## GaAs [P63/mmc]
RPBE results
volume: 20.9 Å³/atom
measured: GaAs (F-43m): volume 22.59 Å³/atom (diffraction)

## Sc2PCl2Br [P2/m, no. 10]
PET-OMat-S+D3(BJ) (machine-learned potential) results
volume: 27.1 Å³/atom

## tantala [Cmmm, no. 65], [010] axis strained uniaxially by +2%
DFT (PBE) results
volume: 14.3 Å³/atom
measured: unstrained Ta2O5 (Pmmm): volume 12.73 Å³/atom (diffraction)

## zinc tin nitride [R3m, no. 160]
DFT (PBEsol) results
volume: 13.5 Å³/atom

## rutile niobium dioxide, under 4 GPa
revPBE results
volume: 11.9 Å³/atom
measured: NbO2 (I41/a) at ambient pressure: volume 11.68 Å³/atom (diffraction)

## germania [C2/c, no. 15]
DFT (PBEsol) results
volume: 13.3 Å³/atom
measured: GeO2 (P42/mnm): volume 9.26 Å³/atom (diffraction)

## KNiF3 [I4/mcm]
vdW-DF-C09 results
remark: not the ground state
volume: 12.7 Å³/atom

## PZT 50/50 [P4/mmm, no. 123], under 9 GPa
DFT (PBE) results
volume: 13.0 Å³/atom

## Rb2Pd3Te4 [Fddd]
rev-vdW-DF2 results
volume: 31.6 Å³/atom

## Ho3Ni7C2 [R-3m, no. 166]
DFT (PBE) results
volume: 13.0 Å³/atom

## HfTiZr2O8 [I-42m, no. 121], under biaxial strain of +1.5% in the (110) plane
DFT (PBE) results
volume: 11.3 Å³/atom

## Rb2PdTe2 [Immm, no. 71], under biaxial strain of -1.5% in the (001) plane
DFT (LDA) results
volume: 31.8 Å³/atom